DFT results

α-wolfram | DFT (PBE) | bulk modulus B: 304 GPa; vs observed: bulk modulus = 311 GPa (293 K)
yttrium tantalum oxide Y3TaO7 in Cmcm | DFT (PBE) | a-axis lattice constant: 7.454 Å | b-axis lattice constant: 10.55 Å | unit cell dimension c: 7.511 Å | density ρ: 6.295 g/cm3 | nearest-neighbor distance averaged over all atoms: 2.104 Å | minimum first-shell distance around Y: 2.202 Å
WReO6 in P4/mmm | PET-OMAD-S (machine-learned potential) | lowest Γ-point phonon frequency excluding acoustic modes (imaginary reported as negative): 47.52 1/cm
4H-metallic silver in P63/mmc, +1.5% [0001]/[11-20] shear strain | DFT (PBE) | average electron speed at the Fermi level: 13.37 10⁵ m/s | E(ε) − E(0): 0.236 meV/atom | τ_shear: 0.268 GPa
Fe3Co2Cu7 intermetallic in P-4m2, in the unit cell of Fe3Co2Ni7 | DFT (PBEsol) | D(E) averaged from about 0.4 eV below to about 0.4 eV above E_F: 0.867 states/eV per atom | degree of spin polarisation around E_F: -61.96 % | largest on-site spin moment: 2.515 μB
pyrochlore cadmium pyroantimonate | MACE-MPA-0 (machine-learned potential) | atomic volume: 12.9 Å³ per atom
GaAlNSb in P3m1 | rSCAN | computed VBM–CBM gap: 0.00 eV
ordered GeTe0.5Se0.5 in Pmc21 | rev-vdW-DF2 | formation energy per atom: -0.18 eV atom⁻¹
Cd2SnMgO4 in Pmm2 | PBE0@PBE | computed VBM–CBM gap: 2.15 eV
Hg6S2Se3Te in P3m1, -1% biaxial strain in the (0001) plane | r2SCAN meta-GGA | a-axis lattice constant: 4.311 Å | unit cell dimension c: 21.61 Å | density ρ: 7.792 g/cm3 | nearest-neighbor distance averaged over all atoms: 2.627 Å | minimum first-shell distance around Te: 2.781 Å | d_max from Te to its first coordination shell: 2.828 Å
lithium orthophosphate in I4/mmm | DFT (PBE) | effective mass of electrons: 1.07 m₀
Pb4Mn4PAs3 in Pmm2, on the lattice of Na4Mn4PAs3 | r2SCAN meta-GGA | net magnetization: 0.00 μB per atom
BaSrV2O6 in P-6m2, on the lattice of BaSrMn2O6 | DFT (PBEsol) | D(E) averaged from about 0.2 eV below to about 0.2 eV above E_F: 0.471 states/eV per atom | degree of spin polarisation around E_F: 80.58 % | largest on-site spin moment: 0.376 μB
Sr2ZrTiO6 in P4mm | DFT (PBE) (remark: doubtful: it includes the strain energy of another functional's geometry) | relative total energy (P4/mmm phase taken as zero): 1.54 meV/atom
hafnium vanadium silicide HfV4Si3 in I4/mcm | rVV10 (remark: doubtful: it includes the strain energy of another functional's geometry) | formation energy per atom: -0.33 eV atom⁻¹
ordered Sn1.5Ge1.5N4 in C2, +1% strain along the [100] axis, no transverse cell relaxation | RPBE (remark: doubtful) | hole effective mass m_h* harmonically averaged over directions: 1.577 m₀
ordered Mg0.5Zn0.5Al2O4 in F-43m | rSCAN | computed minimum vertical band gap: 4.989 eV
Gd3SbO7 in Cmcm | PBE+U | formation energy per atom: -3.35 eV atom⁻¹
zinc gallium aluminum selenide ZnGaAlSe4 in I-4, under 1 GPa | DFT-LDA | computed minimum vertical band gap: 1.901 eV
Ba2OI2 in Ibam, biaxial ε_∥ = -1.5%, (001) plane | DFT (PBE) | a-axis lattice constant: 7.644 Å | b-axis lattice constant: 13.83 Å | unit cell dimension c: 6.925 Å | density ρ: 4.941 g/cm3 | nearest-neighbor distance averaged over all atoms: 2.951 Å | minimum first-shell distance around Ba: 2.540 Å; vs observed: Ba2OI2 (Ibam): a = 7.472 Å (single crystal, 173 K, single-crystal X-ray diffraction, on the paper's own axes)
disodium sulfate-V, uniaxial strain ∥ [100]: +2% | PET-MAD-S 1.6 (machine-learned potential) | E(ε) − E(0): 1.090 meV/atom | uniaxial normal stress (compression negative): 1.383 GPa
ordered Ga0.25Al0.75N in P-43m | PBE+D3(BJ) | computed VBM–CBM gap: 3.47 eV; vs observed: Ga0.25Al0.75N (alloy, wurtzite, P63mc): band gap = 5.25 eV (film, 300 K, deep-UV photoluminescence)
SnWO5 in I4mm, at 4 GPa | MACE-MPA-0 (machine-learned potential) | atomic volume: 18.6 Å³ per atom
strontium aluminum bismuth oxide Sr2AlBiO6 in Fm-3m, under 9 GPa | r2SCAN+D3(BJ) | effective mass of electrons: 0.26 m₀
L12 Ag3In | r2SCAN meta-GGA | atomic volume: 18.4 Å³ per atom; vs observed: volume = 17.79 Å³/atom (diffraction)
Pb2GaSbO6 in P4/mmm | HSE06@PBE | computed VBM–CBM gap: 1.86 eV
altaite (lead monotelluride) | DFT (PBEsol) | effective mass of electrons: 0.12 m₀; vs observed: electron mass = 0.21 m_e (halite, density-of-states)
ordered Cd0.5Zn0.5Te in R-3m | DFT (PBE) | formation energy per atom: -0.21 eV atom⁻¹
hcp elemental rhodium | r2SCAN meta-GGA | atomic volume: 13.8 Å³ per atom; vs observed: Rh (Fm-3m): volume = 13.75 Å³/atom (diffraction)
Ge2Al2S5 in P-3m1 | DFT-LDA | elastic stiffness c44: 15.92 GPa | Poisson's ratio (Voigt–Reuss–Hill average): 0.311
MgZrBi2 intermetallic in R-3m, uniaxial strain ∥ [0001]: +0.5% | DFT (PBE) | D(E) averaged from about 0.2 eV below to about 0.2 eV above E_F: 0.447 states/eV per atom | average electron speed at the Fermi level: 4.844 10⁵ m/s
DyEuNi2Pb in P42/mnm | PBE+U | formation energy per atom: -0.30 eV atom⁻¹